DFT results

* CdI2O2Pb2 in C2/m, monoclinic: rVV10 formation energy -1.18 eV/atom
* Ca2HFCl2 in P-4m2: HSE12 theoretical band gap 6.04 eV
* Cd5S3SeTe2Zn in Cm, monoclinic: HSE06 hybrid DFT lattice constant a 15.87 Å, lattice constant b 4.304 Å, lattice constant c 10.24 Å, density 5.205 g/cm³, mean distance to the nearest neighbour 2.548 Å, β of the conventional cell 105.1 °
* NiSi2Y2Zn in Pmm2, orthorhombic, 2.5 GPa: HSE06 hybrid DFT theoretical band gap 0.00 eV
* InSe in I4/mcm: GGA-PBEsol highest zone-centre vibration of the computed cell 229.1 cm⁻¹
* Ag2GaSiSr in I4mm, tetragonal: AM05 formation energy -0.33 eV/atom
* AgScPbO4 in I-4: DFT-LDA theoretical band gap 0.65 eV
* BRh2 in Pnnm, orthorhombic: HSE12 volume 11.6 Å³/atom
* Ag2HfMgTe4 in I-42m, tetragonal: r2SCAN meta-GGA formation energy -0.56 eV/atom
* NbZnI4 in C2/m: r2SCAN+rVV10 formation energy -0.65 eV/atom
* Hg4SSeTe3Zn in Cm, monoclinic: MACE-MPA-0 (machine-learned potential) (remark: without LO-TO splitting) highest zone-center phonon frequency 217 cm-1
* rhombohedral GeTe, 1.5 GPa: PBE0 theoretical band gap 1.27 eV; vs experimental value: GeTe (distorted rock salt, R3m) at ambient pressure: band gap = 0.6 eV